Simulation summary

BST50 [P4/mmm, tetragonal], -3% (110) biaxial strain | rigid-ion Morse (force field) | volume per atom: 12 Å3/atom
GeSi3 [R3m], +1% biaxial strain in the (0001) plane | PET-OMat-S (machine-learned potential) (remark: without LO-TO splitting) | top zone-centre optical mode: 475 cm⁻¹ [measured: Si0.75Ge0.25 (diamond-type random alloy, Fd-3m): highest zone-centre phonon = 502 cm⁻¹ (film, 300 K, Raman scattering)]
ZnIn2Se2Te2 [C2, monoclinic] | DFT-PBEsol | density: 5.636 g/cc | mean NN distance: 2.569 Å | unit-cell edge length a: 8.299 Å | b: 11.80 Å | unit cell dimension c: 5.936 Å | β (conventional cell): 134.1 degrees
ordered In0.5Ga0.5Se [R3m, rhombohedral] | PBE+D3 | incompressibility: 30 GPa
Cu2InAlO4 [P-3m1, trigonal] | DFT-PBEsol | unit-cell edge length a: 3.061 Å | unit cell dimension c: 11.52 Å | density: 5.915 g/cc | mean NN distance: 1.891 Å
HfPdS4 [P2/m, monoclinic] | r2SCAN+rVV10 | formation enthalpy: -1.0 eV/atom
ordered Nb0.5Ta0.5N [P-6m2, hexagonal], -1.5% (0001) biaxial strain | PET-OMAD-S (machine-learned potential) | volume per atom: 10 Å3/atom
potassium metasilicate [Cmc21, orthorhombic] | MACE-MPA-0 (machine-learned potential) | volume per atom: 17 Å3/atom [measured: K2SiO3 (P21/c): volume = 16.80 Å³/atom (diffraction)]
Al6PAs3Sb2 [P3m1], +0.8% biaxial strain in the (10-10) plane | SevenNet-l3i5 (machine-learned potential) | strain energy per atom: 1.049 meV/atom | avg. in-plane stress (+ = tension): 0.834 GPa
Pt3Al4 [C2/m] | DFT-r2SCAN | theoretical band gap: 0.0 eV
silicon carbide [R-3m, rhombohedral], uniaxial strain ε = +0.8% along [11-20] | AM05 | theoretical band gap: 0.3 eV [measured: unstrained SiC (phase not stated): band gap = 3.0 eV (indirect)]
Co2ZrSnH6 [Amm2], +0.8% biaxial strain in the (001) plane | DFT-PBEsol | net magnetization: 0.0 μB per atom